First-principles data

Within DD-r2SCANH with spin-orbit coupling, CrVO4-type thallium(III) phosphate is found to have a theoretical band gap of 3.79 eV.
Within HSE06, Lu2Te3 (space group R-3c) is found to have a theoretical band gap of 1.68 eV.
In experiments on Sb2S3 (Pnma), the band gap is 1.72 eV (orthorhombic, 298 K, direct). stibnite (antimony trisulfide) was studied in HSE06, where its theoretical band gap equals 1.82 eV.
the calcium thorium telluride CaThTe<sub>2</sub> (space group #160) was studied in HSEsol, where its theoretical band gap equals 0.11 eV.
Within r2SCAN+rVV10, Mn<sub>2</sub>TlAsTe (space group #123) is found to have a theoretical band gap of 0.53 eV.
Within HSE06, MgIn<sub>2</sub>Po<sub>4</sub> (space group #166) is found to have a theoretical band gap of 0.00 eV.
Within HSE06, BaAu2Se2 (space group I41/amd) is found to have a theoretical band gap of 2.23 eV.
Within r2SCAN+rVV10, the mercury gold sulfide HgAu<sub>2</sub>S<sub>2</sub> (space group #12) is found to have a theoretical band gap of 1.53 eV.
Within HSE06, the lithium niobium nitride LiNbN<sub>2</sub> (space group #194) is found to have a theoretical band gap of 1.44 eV.
Within PBE0, the barium thorium fluoride BaThF<sub>6</sub> (space group #174) is found to have a theoretical band gap of 9.78 eV.
the potassium silver fluoride KAg<sub>2</sub>F<sub>6</sub> (space group #83) was studied in r2SCAN, where its theoretical band gap equals 0.00 eV.
PbSnSeS (space group #26) was studied in r2SCAN+rVV10, where its theoretical band gap equals 1.16 eV.
Within r2SCAN+rVV10, NaCaCl3 (space group Imm2) is found to have a theoretical band gap of 6.10 eV.
the thallium ytterbium fluoride TlYbF<sub>3</sub> (space group #221) was studied in HSE06, where its theoretical band gap equals 0.00 eV.
Within PBE, the Ni-Ga-Al-Sn compound Ni<sub>2</sub>GaAlSn (space group #156) is found to have a theoretical band gap of 0.00 eV.
GaAlB<sub>2</sub>O<sub>6</sub> (space group #15) was studied in HSE06, where its theoretical band gap equals 6.96 eV.
CsMnHfAsS<sub>2</sub> (space group #63) was studied in HSE06, where its theoretical band gap equals 0.96 eV.
Within HSE06, the strontium copper fluoride Sr<sub>2</sub>CuF<sub>6</sub> (space group #64) is found to have a theoretical band gap of 5.56 eV.
the potassium erbium vanadium oxide K<sub>3</sub>ErV<sub>2</sub>O<sub>8</sub> (space group #164) was studied in r2SCAN+rVV10 (remark: 4f levels left out), where its theoretical band gap equals 3.79 eV.
Within DD-RSH-CAM with spin-orbit coupling, the thallium indium bromide Tl<sub>2</sub>InBr<sub>3</sub> (space group #63) is found to have a theoretical band gap of 2.54 eV.
Within HSE06, the strontium tantalum molybdenum oxide Sr<sub>2</sub>TaMoO<sub>6</sub> (space group #12) is found to have a theoretical band gap of 1.70 eV.
the lithium iron fluoride LiFeF<sub>4</sub> (space group #14) was studied in r2SCAN+U, where its theoretical band gap equals 3.56 eV.
Within HSEsol, Sillén-type BaBiO<sub>2</sub>Br is found to have a theoretical band gap of 4.18 eV.
When GeSe (Pnma) is measured, the band gap is 1.0 eV (single crystal, optical absorption). Within HSE06, α-germanium selenide (space group #62) is found to have a theoretical band gap of 0.33 eV.